Crystal & Space group & Case & Theory & Remark & Result & experiment \\
\hline
Sc5Al3N8 & R-3m & - & r2SCAN+rVV10 & - & me* 0.36 m_e & - \\
AsSbNP & P3m1 & on the lattice of InSbNP & r2SCAN meta-GGA & - & density of states within about 0.2 eV of the Fermi energy 0.335 states/eV per atom; average electron speed at the Fermi level 4.703 10⁵ m/s & - \\
Hf2WVO8 & Cmmm & - & DFT (PBEsol) & - & lowest zone-center optical phonon frequency (negative if imaginary) 68.79 1/cm & - \\
PbFI & P4/nmm & - & DFT (PBE) & without LO-TO splitting & highest optical phonon frequency at Γ 269 1/cm & - \\
InScSeTe2 & - & ultrathin sheet & DFT (PBE) & - & CBM depth below vacuum 5.11 eV & - \\
YTaAg3Ga3 & P-4m2 & +1% biaxial strain in the (110) plane & DFT (PBEsol) & doubtful & density of states within about 0.2 eV of the Fermi energy 0.544 states/eV per atom & - \\
Ge3Si & R3m & -2.4% biaxial strain in the (11-20) plane & DFT (PBEsol) & doubtful: the gap is so narrow that the bands may be crossed or inverted & computed energy gap 0.05 eV & - \\
HfZrVN3 & P-3m1 & - & DFT (PBE) & - & density of states within about 0.4 eV of the Fermi energy 0.515 states/eV per atom; electron spin polarization in an energy window around EF 19.37 %; largest local spin magnetic moment μ_spin 0.668 μB & - \\
TiMoS4 & - & sheet & GFN1-xTB (tight binding) & - & density of states within about 0.2 eV of the Fermi energy 0.616 states/eV per atom & - \\
In2GaAlN4 & Cm & +1.5% uniaxial strain along [100] & GW (G0W0 from PBE) & - & computed smallest direct gap 1.190 eV & - \\
W2Ag & Fmmm & - & PET-OMAD-S (machine-learned potential) & - & volume per atom 16.0 Å³/atom & - \\
AlB7P8 & Pmm2 & - & r2SCAN+D3(BJ) & - & a-axis length 3.271 angstrom; b lattice parameter 14.56 angstrom; cell length c 5.753 angstrom; ρ_calc 2.124 g/cm^3; mean nearest-neighbor separation 1.880 angstrom & - \\
SrMgTi2O6 & I4mm & - & SevenNet-0 (machine-learned potential) & - & volume per atom 13.5 Å³/atom & - \\
BaSrZr2O6 & Pmm2 & - & PW91 & - & computed smallest direct gap 3.565 eV & - \\
TiRh & P4/nmm & - & DFT (PBEsol) & - & density of states within about 0.2 eV of the Fermi energy 1.162 states/eV per atom; average electron speed at the Fermi level 2.990 10⁵ m/s & - \\
elpasolite CLYC & Fm-3m & - & DFT (PBEsol) & - & me* 1.23 m_e & - \\
B1 lanthanum phosphide & - & - & DFT (PBEsol) & - & volume per atom 26.7 Å³/atom & volume = 27.18 Å³/atom (diffraction) \\
Cr2SeTe & P4mm & - & r2SCAN meta-GGA & - & density of states within about 0.2 eV of the Fermi energy 0.465 states/eV per atom; average electron speed at the Fermi level 3.093 10⁵ m/s; electron spin polarization in an energy window around EF 62.04 %; largest local spin magnetic moment μ_spin 0.392 μB & - \\
LaAl2B & P6222 & +1% uniaxial strain along [11-20] & DFT (PBE) & - & cell length c 8.240 angstrom; ρ_calc 4.486 g/cm^3; mean nearest-neighbor separation 2.434 angstrom; shortest B–neighbor distance in the first coordination shell 2.203 angstrom; maximum first-shell bond length around boron 2.214 angstrom; mean lateral strain ε_lat -0.291 % & - \\
MoSn3S8 & R-3m & - & PW91 & without LO-TO splitting & highest optical phonon frequency at Γ 334 1/cm & - \\
Ge3Si3N8 & C2 & - & DFT (PBE) & doubtful & reciprocal of the direction-averaged inverse hole effective mass 1.374 m_e & - \\
WMo2N3 & C2/m & +1% biaxial strain in the (001) plane & PET-MAD-S 1.6 (machine-learned potential) & - & volume per atom 10.1 Å³/atom & - \\
ScGa2AlO6 & R3 & - & r2SCAN meta-GGA & - & me* 0.39 m_e & - \\
PbCd2S2Se & P3m1 & - & HSE06 hybrid DFT & - & computed energy gap 1.80 eV & - \\
Al & Im-3m & - & DFT (PBEsol) & - & volume per atom 16.6 Å³/atom & Al (Fm-3m): volume = 16.60 Å³/atom (diffraction) \\
PbBi2Te4 & I-4m2 & - & PET-OMAD-S (machine-learned potential) & - & heat of formation -0.14 eV per atom & PbBi2Te4 (R-3m): formation enthalpy = -168.5 kJ/mol (298 K) \\
In5AsSb4 & R3m & - & PET-OMAD-S (machine-learned potential) & without LO-TO splitting & highest optical phonon frequency at Γ 204 1/cm & - \\
cesium hexafluorohafnate & P-3m1 & - & HSE06 hybrid DFT & - & computed smallest direct gap 9.691 eV & - \\
LiAuGa2 & Fm-3m & - & DFT (PBEsol) & - & computed energy gap 0.00 eV & - \\
VSn2S3Se3 & P3m1 & -1.2% uniaxial strain along [1-100] & PBE+D3(BJ) & - & magnetic moment 0.12 μB/atom & - \\
AlB3N4 & Pm & +5.4% shear strain between [100] and [010] & DFT (PBEsol) & - & mean nearest-neighbor separation 1.536 angstrom; shortest Al–neighbor distance in the first coordination shell 1.820 angstrom; maximum first-shell bond length around aluminum 1.946 angstrom & - \\
Pb2Hg2SeTe3 & Pm & - & DFT-LDA & - & computed energy gap 0.15 eV & - \\